According to PET-MAD-S 1.6 (machine-learned potential), Cd6SSe4Te (P3m1) has a volume of 29 Å³/atom.
At the optB88-vdW level, LaHfAs2 (R-3m) shows a volume of 24 Å³/atom.
At the PBEsol level, ordered In0.75Al0.25As (Pmm2) shows a volume of 27 Å³/atom.
According to PBEsol, InBiS2 (P2/c) has a volume of 25 Å³/atom.
At the PET-MAD-S 1.6 (machine-learned potential) level, Pb6S2Te3Se (Amm2) shows a volume of 32 Å³/atom.
At the LDA level, TiCoSi (P-62m) (uniaxially strained by +2.4% along [11-20]) shows a volume of 12 Å³/atom.
At the PBEsol level, Sr2Au (Pnnm) (-1.2% biaxial strain parallel to (010)) shows a volume of 39 Å³/atom.
According to AM05, dihafnium nitride (P-3m1) has a volume of 15 Å³/atom.
According to AM05, ZrCoBi (F-43m) (uniaxially strained by +1% along [110]) has a volume of 19 Å³/atom.
According to r2SCAN, ZrNbWPd (Immm) (uniaxially strained by +2% along [010]) has a volume of 17 Å³/atom.
According to PBEsol, GaAl2Sb3 (I-4m2) has a volume of 29 Å³/atom.
At the AM05 level, MgZn2O3 (I-4m2) (under 8 GPa) shows a volume of 11 Å³/atom.
At the HSE06 level, CsKAgSb (P21/m) shows a volume of 39 Å³/atom.
At the r2SCAN level, zinc blende aluminum phosphide (F-43m) (-0.8% biaxial strain parallel to (111)) shows a volume of 20 Å³/atom.
At the PBEsol level, Ca2Os2Ge2C (C2/m) shows a volume of 18 Å³/atom.
According to r2SCAN, In2Al2SbAs3 (P-4m2) (uniaxially strained by -1.5% along [001]) has a volume of 27 Å³/atom.
At the PET-OMat-S (machine-learned potential) level, HfMoNiSi2 (I-4m2) shows a volume of 15 Å³/atom.
According to HSE12s, Ba2Sr3LaCa6 (I4mm) has a volume of 51 Å³/atom.
At the TM level, NaAuS2 (C2/m) shows a volume of 22 Å³/atom.
At the r2SCAN level, ScTiIn (Cmcm) shows a volume of 21 Å³/atom.
According to r2SCAN, BaCuP (I41md) has a volume of 23 Å³/atom.
At the TM level, BaGa3Si (I4mm) shows a volume of 21 Å³/atom.
At the LDA level, double perovskite Ba2ScSbO6 shows a volume of 13 Å³/atom.
According to GFN1-xTB (tight binding), In2GaAlN4 (Pm) has a volume of 15 Å³/atom.
According to LDA, Ga3AlP3As (Pmm2) has a volume of 20 Å³/atom.
At the PET-OMat-S (machine-learned potential) level, HfMoSi2C4 (P3m1) shows a volume of 12 Å³/atom.
At the PET-OMAD-S (machine-learned potential) level, AuCu2 (Immm) shows a volume of 13 Å³/atom.
According to SOGGA, AuCuGa2Te2Se2 (C2) has a volume of 25 Å³/atom.
At the SevenNet-l3i5 (machine-learned potential) level, LiScPtSi (F-43m) (+1% biaxial strain in the (001) plane) shows a volume of 15 Å³/atom.
According to WC, Ag2HgSiS4 (I-42m) has a volume of 22 Å³/atom.
According to r2SCAN+rVV10, W2MoGeC4 (P3m1) (-0.5% biaxial strain in the (11-20) plane) has a volume of 12 Å³/atom.
According to r2SCAN, trigonal BaSi2 (P-3m1) has a volume of 26 Å³/atom. Experiment gives it a volume of 25.20 Å³/atom (diffraction).